Calculated properties

With an optimally tuned hybrid (PBE-based), we obtain for antifluorite Rb2O (Fm-3m) a tuned short-range Hartree–Fock exchange fraction of 22.6 % and a Wannier spread Ω of the orbital used for tuning of 1.62 Å².
With the free ion's multiplets, we obtain for Eu₂CaH₆ (P6̄) a free-ion μ_eff of the f ion at room temperature of 7.9 Bohr magnetons.
With DFT (r2SCAN), we obtain for ZnLi₂SiO₄ (I4̄) a mass per unit volume of 3.50 g cm⁻³, an energy relative to the most stable decomposition products of 17 meV per atom and an E_coh of 5.06 eV/atom.
With r2SCAN+D4, we obtain for NbSiBr₇ (P3) a mass per unit volume of 3.96 g cm⁻³ and an energy relative to the most stable decomposition products of 26 meV per atom.
With r2SCANh, we obtain for Ga₂AgNaO₄ (I4̄) a magnetic moment of 0.00 μB/atom.
Calculations on AuCsI₂Cl (I4/mmm) with DFT (r2SCAN) yield a magnetic moment of 0.00 μB/atom.
With r2SCAN+D4, we obtain for SbCNCl6 (Cm) a ΔHf of -0.49 eV/atom.
With DFT (r2SCAN), we obtain for Sn₂Pd₃NiGd₂ (Pn3̄m) a cell volume per atom of 19.0 Å³ per atom.
Calculations on spinel Cr₂CoO₄ with r2SCAN+U yield a ΔHf of -2.13 eV/atom. As measured, it has a formation enthalpy of -1430 kJ/mol (298 K, thermochemical tables).
Calculations on Cd₂Cs₅F₉ (I4/mmm) with DFT (r2SCAN) yield a ΔHf of -2.79 eV/atom.
With r2SCAN+U, we obtain for Ba2CoSbO6 (I4/mmm) a magnetic moment of 0.00 μB/atom.
With r2SCAN+U, we obtain for NiCu₂F₆ (P2₁/c) a maximum altermagnetic splitting ΔE_max of 0.19 eV, an average AM spin splitting of 0.031 eV and an energy of the lowest non-altermagnetic order relative to the lowest altermagnetic order of 0.0 meV per magnetic atom.
Calculations on Cs3MoO3 (R-3) (compare: mixture) with DFT-PBEsol yield a volume calculated with the PBEsol functional of 25.06 Å³ per atom and an E_f (PBEsol) of -1.576 eV/atom.
With r2SCAN+U with spin-orbit coupling, we obtain for TlFeO3 (Pnma) a spin canting angle of 0.58 ° and a net canted moment per magnetic ion of 0.047 Bohr magnetons.
With HSE06 under pressure (with r2SCAN's cells and pressures), we obtain for AlNaCs₂Sb₂ (Ibam) a HSE06 bandgap deformation potential dE_g/dlnV of -0.62 eV and a change in the lowest direct HSE06 energy gap per unit volumetric strain of -0.62 eV.
With hybrid DFT (HSE06), we obtain for Y2In3N5 (Cmc21) a theoretical Eg^dir of 2.26 eV.
With r2SCAN+rVV10, we obtain for HfNpC₂ (Fm3̄m) a ΔHf of 0.18 eV/atom.
Calculations on orthorhombic B₆Se with the RPA on formation and cohesion (on PBEsol's orbitals) yield a RPA energy of formation ΔEf of -0.20 eV/atom and a RPA cohesive energy of 5.24 eV/atom.
With r2SCAN+D4, we obtain for C₂N₄SeS (Pc) a ΔHf of 0.44 eV/atom.
Calculations on PaLaRa₂O₆ (P2₁/c) with DFT (r2SCAN) yield a magnetic moment of 0.00 μB/atom.
Calculations on PtBr2 (C2/m) with hybrid DFT (HSE06) yield a theoretical E_gap of 1.85 eV.
Calculations on BeB₂C₂ (Cc) with hybrid DFT (HSE06) yield a theoretical Eg^dir of 2.27 eV and a mass per unit volume of 2.32 g cm⁻³.
Calculations on RbAg2Cl3 (Immm) with hybrid DFT (HSE06) yield a cell volume per atom of 27.8 Å³ per atom.
Calculations on Au2MnAl (Fm-3m) with DFT (r2SCAN) yield a mass per unit volume of 12.26 g cm⁻³, an energy relative to the most stable decomposition products of 16 meV per atom, an E_coh of 3.79 eV/atom and a DOS at EF of 0.36 per eV per atom.